| Compound | Space group | Case | Functional | Remark | Result | observed |
|---|---|---|---|---|---|---|
| Zn2TiO4 | P4322 | V substituting for Ti, 1 in 4 | SCAN+rVV10 | - | M_tot per cell 1 Bohr magnetons; maximum local spin moment 0.977 Bohr magnetons | - |
| BaRuO4 | P21/c, No. 14 | - | HLE16 | - | calculated energy gap between occupied and unoccupied states 0.958 eV | - |
| Ta2Mo5 | R-3m, No. 166 | neutral vacancy on the Mo sublattice (V_Mo) (next to 10 Mo and 4 Ta), 28-atom supercell, Ta-rich conditions | PBEsol | - | E_form 3.53 eV | - |
| B11 TiAu | - | Pb dopant on an Au site (Pb_Au), on 1 of 16 sublattice sites | EV93 | doubtful: the average over energy may be far from the value at the Fermi level itself, and can even change the other way | near-Fermi-level density of states (DOS, window half-width ≈ 0.4 eV) 0.582 states/eV per atom | - |
| Ni2AuSn4 | R-3m | - | PBEsol | - | near-Fermi-level density of states (DOS, window half-width ≈ 0.2 eV) 0.378 states/eV per atom | - |
| ordered Ta2.5Nb0.5Rh | P-4m2, No. 115 | neutral vacancy on the Ta sublattice (V_Ta) (site 2 of 2), vs. pure elements, 32 atoms/cell | BEEF-vdW | doubtful: it includes the strain energy of another functional's geometry | E_form 3.01 eV | - |
| Sr2AgCuO4 | P4/mmm, No. 123 | - | SevenNet-0 (machine-learned potential) | - | cell volume per atom 14.5 Å^3/atom | - |
| YTa2Ge2 | I4/mmm, No. 139 | - | r2SCAN | - | cell length a 4.026 Å; unit-cell parameter c 11.96 Å; calculated density 10.21 g cm⁻³; ⟨d_NN⟩ 2.676 Å; mean bond length at the Ta site for 8-fold coordination 2.760 Å | - |
| HfPdNiAl(11-20) | P63mc, No. 186 | 10.4 Å thick film | r2SCAN | - | calculated energy gap 0.00 eV | - |
| MnFe2Si | Fm-3m, No. 225 | Mo dopant on a Mn site (Mo_Mn), on 1 of 8 sublattice sites | PBEsol+DMFT | - | largest persistent d-electron local moment in the paramagnet 2.761 Bohr magnetons; maximum instantaneous local moment of a d shell 3.083 Bohr magnetons | - |
| Y3Co(001) | Pnma, No. 62 | 6.2 Å thick film | r2SCAN+rVV10 | - | work function φ 3.26 eV | - |
| PtNi6Zn2(100) | C2/m, No. 12 | 3.8 Å thick film | r2SCAN | - | net magnetic moment μ 0.55 μB/atom | - |
| YSc3Ni4 | R-3m | - | HSE06 | - | near-Fermi-level density of states (DOS, window half-width ≈ 0.4 eV) 0.505 states/eV per atom | - |
| W3MoSe3Te5 | Cm | neutral Se vacancy (site 2 of 3), 24-atom cell, from the pure elements | optB86b-vdW | doubtful: it includes the strain energy of another functional's geometry | E_form 3.31 eV | - |
| W2B | I4/mcm | F substituting for B, 1 in 8 | r2SCAN+SOC | - | near-Fermi-level density of states (DOS, window half-width ≈ 0.4 eV) 0.557 states/eV per atom | - |
| In4Au3SnBi | P3m1 | Zn substituting for In (site 4 of 4), 1 in 16 | rev-vdW-DF2 | doubtful: it includes the strain energy of another functional's geometry | ΔE_sub 0.24 eV | - |
| Ca2Nb2O7 | C2/m | - | MACE-MPA-0 (machine-learned potential) | - | heat of formation -3.03 eV atom⁻¹ | Ca2Nb2O7 (P21): formation enthalpy = -3346 kJ/mol (298.15 K) |
| VPt14Zn | P4/mmm, No. 123 | Pd dopant on a Pt site (Pd_Pt) (site 1 of 5), on 1 of 28 sublattice sites | PBEsol | - | near-Fermi-level density of states (DOS, window half-width ≈ 0.4 eV) 1.078 states/eV per atom | - |
| ordered Hf0.5Zr0.5W2 | F-43m, No. 216 | - | r2SCAN | - | cell length a 7.608 Å; calculated density 15.16 g cm⁻³; ⟨d_NN⟩ 2.844 Å; mean bond length at the W site for 6-fold coordination 2.690 Å | - |
| Ta3Mo2 | I4/mmm, No. 139 | vanadium dopant on a Mo site, on 1 of 10 sublattice sites | HSE06 | - | near-Fermi-level density of states (DOS, window half-width ≈ 0.4 eV) 0.758 states/eV per atom | - |
| D03 Fe3Ga | Fm-3m, No. 225 | Ni dopant on a Ga site (Ni_Ga), Ni doping level: 12.5% | r2SCAN | - | near-Fermi-level density of states (DOS, window half-width ≈ 0.4 eV) 0.740 states/eV per atom; spin polarization around the Fermi energy -55.83 %; M_tot per cell 63.77 Bohr magnetons; maximum local spin moment 2.864 Bohr magnetons | - |
| Ag7Cu2 | C2/m | neutral Ag vacancy (site 3 of 4), 36-atom cell | BEEF-vdW | - | near-Fermi-level density of states (DOS, window half-width ≈ 0.4 eV) 0.284 states/eV per atom | - |
| Ba2Cu2Cd2S5(100) | C2/m, No. 12 | 6.6 Å thick film | HSE06 | - | calculated minimum direct energy gap 2.101 eV | bulk Ba2Cu2Cd2S5 (C2/m): band gap = 2.21 eV (UV-vis diffuse reflectance) |
| HfSn2GeO8(001) | Immm, No. 71 | 10.0 Å thick film | r2SCAN | - | surface energy per unit area 1.33 J m⁻² | - |
| Ti2PtNiAl2 | P-6m2, No. 187 | neutral Ti-on-Pt antisite (Ti_Pt), vs. pure elements, 36 atoms/cell | PET-MAD-S 1.6 (machine-learned potential) | - | E_form 2.59 eV | - |
| Ag2AsOF5 | Imm2 | N substituting for O, 1 in 4 | HSE06 | - | calculated largest gap near E_F 2.688 eV; calculated energy gap between occupied and unoccupied states 2.688 eV; M_tot per cell 1 Bohr magnetons; maximum local spin moment 0.676 Bohr magnetons | - |
| Sr3Al2O6 | I4/mmm, No. 139 | S dopant on an O site (S_O) (next to 2 Al), on 1 of 24 sublattice sites | HSE06 | - | cell length a 3.800 Å; unit-cell parameter c 20.32 Å; average distance from the dopant site to its 2 nearest neighbors 2.218 Å; ΔV_atom/V_atom 3.833 % | - |
| ordered WGe0.2Si1.8 | I4mm, No. 107 | Nb dopant on a W site (Nb_W) (site 1 of 5), Nb doping level: 10% | r2SCAN | - | near-Fermi-level density of states (DOS, window half-width ≈ 0.4 eV) 0.163 states/eV per atom | - |
| 1T-PdTe2 | - | Pt dopant on a Pd site (Pt_Pd), on 1 of 9 sublattice sites | PBEsol | - | near-Fermi-level density of states (DOS, window half-width ≈ 0.4 eV) 0.432 states/eV per atom | - |
| Mg2Cd2SeTe3 | Amm2 | - | EV93 | - | direction-averaged optical dielectric constant 5.890; static refractive index n(0) averaged over directions 2.427 | - |
| TiCoNi2Al2 | - | (010)-oriented film, roughly 12 angstroms thick, using the ordered phase's crystallographic axes, outermost aluminum atoms replaced by silicon | r2SCAN | - | work function φ 4.91 eV | - |
| Cs2SeS2 | Cmc21, No. 36 | As dopant on a S site (As_S), on 1 of 12 sublattice sites | r2SCAN+D3(BJ) | - | calculated largest gap near E_F 0.946 eV; calculated energy gap between occupied and unoccupied states 0.946 eV | - |